According to GW (G0W0 from r2SCAN), Zn5OTe4 (I-4) has a calculated energy gap of 1.62 eV. According to r2SCAN+D3(BJ), MnBr2 (C2/m) has a calculated energy gap of 2.83 eV. Experimentally, MnBr2 (P-3m1) has a band gap of 4.4 eV (film, 1 layer, 1.7 K, scanning tunnelling spectroscopy). According to DFT-LDA, ZnZr (Pm-3m) (on the lattice of CuZr) has a calculated energy gap of 0.00 eV. At the rMS-RPBEl level, NbNi2Al3 (P4/mmm) shows a calculated energy gap of 0.00 eV. At the r2SCAN-L level, Pb3CdSe4 (P4/mmm) shows a calculated energy gap of 0.18 eV. According to GGA-PBEsol, K3InF6 (I4/m) has a calculated energy gap of 5.37 eV. At the evGW@r2SCAN level, C18H18Br2N2O2 (P-1) (P = 2 GPa) shows a calculated energy gap of 5.92 eV. At the SG4 level, Ca2ZnIn2 (C2/m) shows a calculated energy gap of 0.00 eV. According to MS2, Pb2CSn (Ama2) has a calculated energy gap of 0.00 eV. At the HSE level, La5Ag4Sn (P4/mmm) (strained +1.12% in shear between [110] and [001]) shows a calculated energy gap of 0.00 eV. According to HSE, cesium sodium scandium chloride (P4/mmm) (P4/mmm site ordering, fraction of unlike pairs = 67%) has a calculated energy gap of 4.75 eV. At the GGA-PBEsol level, NbCrF6 (P4/mmm) shows a calculated energy gap of 0.00 eV. At the HSE level, wurtzite zinc monoselenide (P63mc) (+1.5% [11-20] uniaxial strain) shows a calculated energy gap of 2.32 eV. Experiment gives unstrained ZnSe (wurtzite, P63mc) a band gap of 2.8 eV. According to B3LYP, rutile SnO2 (P42/mnm) (-3% biaxial strain in the (100) plane) has a calculated energy gap of 3.61 eV. As measured, unstrained SnO2 (rutile, P42/mnm) has a band gap of 3.54 eV (298 K, direct). At the evGW@r2SCAN level, Li9BiSb2 (Immm) (biaxial ε∥ = +0.75%, (001) plane) (remark: doubtful: the k-mesh, or the interpolation on it, may be too coarse) shows a calculated energy gap of 1.13 eV. At the r2SCAN+rVV10 level, SbScSeTe2 (R3m) (in the SbGaSeTe2 lattice) shows a calculated energy gap of 0.28 eV. At the r2SCAN+D3(BJ) level, C4H10N2S4 (P21/c) (P = 8 GPa) shows a calculated energy gap of 0.00 eV. At the DFT-LDA level, InGaS2Se (Cm) shows a calculated energy gap of 0.18 eV. According to B3PW91, C4Cl4S3 (P-1) has a calculated energy gap of 3.57 eV. According to SCAN0, BaBiCuS2Se (Cmcm) has a calculated energy gap of 2.98 eV. According to DFT-LDA, HfCrRuAl (F-43m) (spins parallel) has a calculated energy gap of 0.00 eV. At the rev-vdW-DF2 level, C5FeS5 (C2/c) shows a calculated energy gap of 1.92 eV. At the HSE level, Ba3SrPb2O6 (P-3m1) shows a calculated energy gap of 3.34 eV. According to GGA-PBEsol, CdAg4As2 (R-3m) (in the MgAg4As2 lattice) has a calculated energy gap of 0.00 eV.